Q: What does MACE-MPA-0 (machine-learned potential) give for Ru6MoTi (space group P-6m2)?
A: The volume is 14.4 Å³ per atom.

Task: estimate the r²SCAN+rVV10 result for Sc2SnHfO6 (space group R-3) (at 3 GPa) (remark: doubtful).
Answer: mean electron mass 1.05 electron masses

Q: What does SevenNet-l3i5 (machine-learned potential) give for NbGaPb2O6 (space group P4/mmm)?
A: The shear modulus (Hill average) is 76.82 GPa, the Young's modulus (Hill average) is 197.6 GPa, the elastic constant C11 is 277.0 GPa, the elastic constant C12 is 96.94 GPa, the elastic constant C13 is 101.2 GPa and the elastic constant C33 is 234.2 GPa.

Task: estimate the DFT (LDA) result for Ir2Ru (space group Amm2).
Answer: volume 13.7 Å³ per atom

Task: estimate the DFT-PBEsol result for CoAl (space group P213).
Answer: calculated band gap 0.00 eV
In experiments on CoAl (Pm-3m), the band gap is 0 eV (metallic, no gap).

Q: What does PBE+U give for CaMnO3 (space group Pnma)?
A: The volume is 10.8 Å³ per atom.

Task: estimate the DFT-r2SCAN result for Cu5Gd (space group P6/mmm).
Answer: density of states at the Fermi level 0.596 states/eV per atom and spin polarisation near the Fermi level 12.36 %

Q: What does rev-vdW-DF2 give for VMoSe4 (space group P-6m2) (-2.25% (0001) biaxial strain, out-of-plane dimension fixed)?
A: The mean distance to the nearest neighbour is 2.497 Å, the shortest distance from Se to its first shell of neighbours is 2.469 Å and the longest distance from Se to its first shell of neighbours is 2.525 Å.

Task: estimate the DFT-PBE result for Ti3HfSe5O3 (space group Pmm2) (cell parameters taken from HfTa3Se5O3).
Answer: density of states within about 0.4 eV of the Fermi level 0.297 states/eV per atom

Q: What does PET-OMAD-S (machine-learned potential) give for Cd4SeTe3 (space group P3m1) (+2% (0001) biaxial strain, out-of-plane dimension fixed)?
A: The energy relative to the unstrained cell is 7.501 meV/atom and the mean in-plane stress, positive in tension is 1.753 GPa.

Task: estimate the PET-OMat-S (machine-learned potential) result for Al2Ga6P7As (space group P3m1) (+2.25% isotropic strain within the (0001) plane).
Answer: energy relative to the unstrained cell 11.54 meV/atom and mean in-plane stress, positive in tension 3.673 GPa

Task: estimate the PET-MAD-S 1.6+D3(BJ) (machine-learned potential) result for AlGa2In3P6 (space group P3m1) (-1.2% isotropic strain within the (0001) plane).
Answer: energy relative to the unstrained cell 3.358 meV/atom and mean in-plane stress, positive in tension -1.986 GPa

Q: What does HSE06@PBE give for xenotime YPO4 (space group I41/amd)?
A: The calculated band gap is 7.99 eV.
In the lab, it shows an optical gap of 8.55 eV (powder, 7 K, exciton peak in VUV luminescence excitation spectrum).

Task: estimate the HSE06@PBE result for Ru2GeSi (space group P21) (+1.5% isotropic strain within the (001) plane) (remark: doubtful: the step to a band edge, which was taken from another method's bands, may not hold here).
Answer: calculated smallest direct gap 0.249 eV
In the lab, unstrained RuSi0.5Ge0.5 (alloy, P213) shows a band gap of 0.2 eV (electrical transport).

Q: What does PBE+D3(BJ) give for In2SSeTe (space group R3m)?
A: The energy of formation is -0.41 eV per atom.

Task: estimate the optB88-vdW result for PtCs2I3F3 (space group Fmm2).
Answer: calculated smallest direct gap 0.456 eV